Calculated properties

formula & space group & system & method & remark & result & expt. \\
\hline
Mn$_3$RhN & No. 221 & under biaxial strain of +2.4% in the (001) plane & r²SCAN & doubtful & DOS within ~0.2 eV of E$_F$ 1.363 states/eV per atom & - \\
K$_2$PbCuCl$_6$ & No. 225 & at 1.5 gigapascals & PBE+D3(BJ) & doubtful & DOS within ~0.2 eV of E$_F$ 0.161 states/eV per atom & - \\
CaAgZn & C2/m & -0.75% biaxial strain in the (001) plane & WC & - & DOS within ~0.2 eV of E$_F$ 0.550 states/eV per atom; E(ε) − E(0) 0.888 meV/atom; average of the two in-plane principal stresses (tension taken as positive) -0.889 GPa & - \\
IrCoNi2Si4 & Pm & on the lattice of IrPtNi2Si4 & BLYP & - & DOS within ~0.2 eV of E$_F$ 0.391 states/eV per atom & - \\
SmPd₂Ga₂ & I4/mmm, tetragonal & - & LDA (VWN) & - & DOS within ~0.2 eV of E$_F$ 2.366 states/eV per atom; electron spin polarization in an energy window around E$_F$ 79.16 %; largest local magnetic moment (spin contribution) 5.596 μ_B & - \\
cobalt & No. 225 & - & GGA-PBE & - & DOS within ~0.2 eV of E$_F$ 1.192 states/eV per atom; mean Fermi speed 3.679 10⁵ m/s; electron spin polarization in an energy window around E$_F$ -74.50 %; Hill-averaged shear modulus G$_H$ 100.0 GPa; E$_{Hill}$ 258.9 GPa; elastic constant C$_{11}$ 287.7 GPa & Young's modulus 199.7 GPa (β (fcc), 298 K), C11 225 GPa (298 K); Co (P63/mmc): shear modulus 77.5 GPa (0 K) \\
NbNiSi$_4$ & No. 22 & at 6 gigapascals & GGA-PBE & - & DOS within ~0.2 eV of E$_F$ 0.682 states/eV per atom & - \\
In$_2$GaNAs$_2$ & No. 156 & - & PBE+D3(BJ) & - & DOS within ~0.2 eV of E$_F$ 0.165 states/eV per atom & - \\